Compound	Space group	System	Method	Result	experimental value
TeClF5	P-1, triclinic	-	r2SCAN+rVV10	ΔE_f -1.95 eV per atom	-
SrMgF4	Cmc21, orthorhombic	-	r2SCAN0	volume 13.1 Å³/atom	SrMgF4 (P21): volume = 13.20 Å³/atom (150 K, diffraction)
GeSi2O6	I212121	-	DFT-r2SCAN	volume 15.1 Å³/atom	-
Cs2Ag2VS4	Ibam, orthorhombic	-	r2SCAN+rVV10	volume 26.0 Å³/atom	-
anti-CdI2-type Ag2F	-	-	DFT-HSE06	volume 15.3 Å³/atom	volume = 14.56 Å³/atom (diffraction)
Na2ZrO3	C2/m	-	DFT-r2SCAN	magnetic moment per atom 0.00 μB per atom	-
SrCaPb	Pnma, orthorhombic	-	HSE06 with spin-orbit coupling	offset of the smallest direct gap above the band gap from the HSE06 hybrid functional with spin-orbit interaction 0.01 eV	-
Rb2SrPtSe5	P21/m	no spin	r2SCAN+rVV10	volume 28.6 Å³/atom	-
BaAg2SnTe4	I222, orthorhombic	-	r2SCAN+rVV10	modulus of rigidity (G) 12 GPa; E 32 GPa	-
Cs4BeAs2	R-3m	-	DFT-PBE	volume 44.4 Å³/atom	-
LiTi2O4	Imma, orthorhombic	-	r2SCAN+U	D_calc 3.68 g/cm³; E_compound − E_competing phases -1 meV/atom	-
PbBiAsTe	R3m, rhombohedral	-	r2SCAN+rVV10	magnetic moment per atom 0.00 μB per atom	-